FeTl5Y (I4/mmm, #139) / HSE06 / volume per atom: 26 A^3/atom
CH2Br2 (C2/c, #15) / r²SCAN+D3(BJ)-ATM / volume per atom: 18 A^3/atom
Ba2PtNiSb2 (P-6m2) / r2SCAN / volume per atom: 29 A^3/atom
CoHfMnPt (Pmmm, #47) / r2SCAN (remark: doubtful: it relaxed to a cell whose proportions differ from the given one's by over 8%) / volume per atom: 15 A^3/atom
BiLa2Te2Y (Imm2, #44), -1.2% uniaxial strain along [001] / HSE06 / volume per atom: 33 A^3/atom
Ba4O5Sr (I4/m, #87) / r2SCAN / volume per atom: 20 A^3/atom
NbO6TaV (P4_2nm, #102) / SevenNet-l3i5 (machine-learned potential) (remark: not the ground state) / volume per atom: 12 A^3/atom
W5Co (Cmmm), -0.75% uniaxial strain along [100] / PBEsol / volume per atom: 15 A^3/atom
C4Si (R3m), +1.2% uniaxial strain along [0001] / MEAM (force field) / volume per atom: 7 A^3/atom
In2Lu6Pt (P-62m, #189) / PET-OMat-S (machine-learned potential) / volume per atom: 26 A^3/atom
BrCl5K2V (I4mm, #107) / PET-OMat-S (machine-learned potential) / volume per atom: 28 A^3/atom
HgGe2O5 (P-1) / PBEsol / volume per atom: 12 A^3/atom
Cu7Hg (Fm-3m, #225) / MACE-MPA-0 (machine-learned potential) / volume per atom: 13 A^3/atom
HfNZr2 (Cmc2_1, #36), -1.5% biaxial strain in the (010) plane / PBEsol / volume per atom: 17 A^3/atom
AlCoGaLa (Cmc2_1, #36) / PET-OMat-S (machine-learned potential) / volume per atom: 19 A^3/atom
Ga3Rh4Sc (R-3m, #166) / MACE-MPA-0 (machine-learned potential) / volume per atom: 15 A^3/atom
AsMoO2Sr (P4/mmm, #123) / PBEsol / volume per atom: 16 A^3/atom
BaTa7O9 (P4/mmm) / r2SCAN / volume per atom: 13 A^3/atom
CdMnZn2 (I4/mmm, #139) / LDA / volume per atom: 14 A^3/atom
CaInBr3 (R3m) / PBEsol / volume per atom: 36 A^3/atom
BMn6Si2 (P-62m, #189), spins alternating (0001) planes / SCAN / volume per atom: 11 A^3/atom
In3Ga3PAs5 (R3), +1% uniaxial strain along [0001] / r2SCAN / volume per atom: 25 A^3/atom
CuMg2S4Sc (Fmm2, #42) / PBEsol / volume per atom: 21 A^3/atom
N3WY (C2/c, #15) / MACE-MPA-0+D3(BJ) (machine-learned potential) / volume per atom: 15 A^3/atom
Al2Ga2S5Se (C2, #5), +1.5% biaxial strain in the (001) plane / HSE06 / volume per atom: 18 A^3/atom
As4BiLa5 (I4/mmm, #139), -3% uniaxial strain along [110] / r2SCAN / volume per atom: 30 A^3/atom
CoCu3Ni4 (P2/m, #10), -1% biaxial strain in the (001) plane / PBEsol / volume per atom: 11 A^3/atom
MnFe2Pd2Ni7 (Pmm2), -1.5% biaxial strain in the (001) plane / MACE-MPA-0 (machine-learned potential) / volume per atom: 12 A^3/atom
VPt3Se6Te2 (P3m1) / r²SCAN+D3(BJ) / volume per atom: 22 A^3/atom
At6Cs2Te (I4/mmm, #139) / r2SCAN / volume per atom: 50 A^3/atom
chalcopyrite CuInS2 (I-42d) / PBEsol / volume per atom: 21 A^3/atom [experiment: volume 21.04 Å³/atom (diffraction)]
HfZr3P4 (P-3m1) / r2SCAN / volume per atom: 18 A^3/atom